{"compound": "Zr2Ba3S7", "space_group": "I4/mmm, tetragonal", "method": "PBEsol", "unit cell dimension a [Å]": 4.958, "cell length c [Å]": 25.35, "mass density [g cm⁻³]": 4.365, "average nearest-neighbor distance [Å]": 2.668, "measured": "a = 4.998, c = 25.502 Å (295 K)"}
{"compound": "ordered Hf1.5Zr0.5CN", "space_group": "C2/m, monoclinic", "system": "under biaxial strain of -2.4% in the (001) plane", "method": "PBE", "unit cell dimension a [Å]": 10.55, "length of lattice vector b [Å]": 3.183, "cell length c [Å]": 5.718, "mass density [g cm⁻³]": 11.92, "average nearest-neighbor distance [Å]": 2.243, "shortest Zr–neighbor distance in the first coordination shell [Å]": 2.285}
{"compound": "Li2BiAsF12", "space_group": "P-1", "method": "PBE", "unit cell dimension a [Å]": 5.351, "length of lattice vector b [Å]": 5.526, "cell length c [Å]": 9.272, "mass density [g cm⁻³]": 3.830, "average nearest-neighbor distance [Å]": 1.912}
{"compound": "ordered Ti0.5Zr0.5S2", "space_group": "P-3m1, trigonal", "method": "r2SCAN+D3(BJ)", "unit cell dimension a [Å]": 3.548, "cell length c [Å]": 22.99, "mass density [g cm⁻³]": 3.542, "average nearest-neighbor distance [Å]": 2.494, "shortest Zr–neighbor distance in the first coordination shell [Å]": 2.537, "maximum distance from Zr to its first-shell neighbors [Å]": 2.537}
{"compound": "HfTe2", "space_group": "P-3m1", "method": "PBE+D3(BJ)", "unit cell dimension a [Å]": 3.883, "cell length c [Å]": 6.559, "mass density [g cm⁻³]": 8.408, "average nearest-neighbor distance [Å]": 2.870, "shortest Hf–neighbor distance in the first coordination shell [Å]": 2.870, "maximum distance from Hf to its first-shell neighbors [Å]": 2.870, "measured": "a = 3.951, c = 6.658 Å"}
{"compound": "2H-CuGaO2", "space_group": "P63/mmc", "system": "+2% biaxial strain in the (0001) plane", "method": "PBE", "unit cell dimension a [Å]": 3.082, "cell length c [Å]": 11.47, "mass density [g cm⁻³]": 5.815, "average nearest-neighbor distance [Å]": 1.912, "shortest Ga–neighbor distance in the first coordination shell [Å]": 2.041, "maximum distance from Ga to its first-shell neighbors [Å]": 2.041, "measured": "unstrained CuGaO2 (R-3m): density 6.034 g/cm³ (X-ray)"}
{"compound": "ordered Ta0.5Nb0.5C", "space_group": "R-3m, rhombohedral", "system": "under biaxial strain of -3% in the (0001) plane", "method": "PBE", "unit cell dimension a [Å]": 3.072, "cell length c [Å]": 15.87, "mass density [g cm⁻³]": 11.44, "average nearest-neighbor distance [Å]": 2.207, "shortest Ta–neighbor distance in the first coordination shell [Å]": 2.202, "maximum distance from Ta to its first-shell neighbors [Å]": 2.202}
{"compound": "lithium manganate", "space_group": "Imma, orthorhombic", "method": "PBE+U", "unit cell dimension a [Å]": 5.779, "length of lattice vector b [Å]": 5.823, "cell length c [Å]": 8.784}
{"compound": "PdAuSn8", "space_group": "C222", "system": "-0.75% biaxial strain in the (001) plane", "method": "PBE", "unit cell dimension a [Å]": 6.527, "length of lattice vector b [Å]": 11.61, "cell length c [Å]": 6.654, "mass density [g cm⁻³]": 8.254, "average nearest-neighbor distance [Å]": 2.832, "shortest Au–neighbor distance in the first coordination shell [Å]": 2.896}
{"compound": "Sb2Se2Te", "space_group": "R3m, rhombohedral", "system": "under biaxial strain of -1.5% in the (0001) plane", "method": "PBE+D3(BJ)", "unit cell dimension a [Å]": 4.045, "cell length c [Å]": 29.06, "mass density [g cm⁻³]": 6.399, "average nearest-neighbor distance [Å]": 2.895, "shortest Sb–neighbor distance in the first coordination shell [Å]": 2.808, "maximum distance from Sb to its first-shell neighbors [Å]": 2.994, "measured": "unstrained Sb2Se2Te (R3m): a = 4.112, c = 29.495 Å (diffraction)"}
{"compound": "ordered Nb0.75Ta0.25O2", "space_group": "C222, orthorhombic", "system": "under biaxial strain of -2% in the (100) plane", "method": "r2SCAN", "unit cell dimension a [Å]": 5.778, "length of lattice vector b [Å]": 8.655, "cell length c [Å]": 5.596, "mass density [g cm⁻³]": 6.974, "average nearest-neighbor distance [Å]": 1.986, "shortest Nb–neighbor distance in the first coordination shell [Å]": 1.952}
{"compound": "TaCoSi", "space_group": "Pnma", "method": "PBE", "unit cell dimension a [Å]": 6.216, "length of lattice vector b [Å]": 3.656, "cell length c [Å]": 7.034}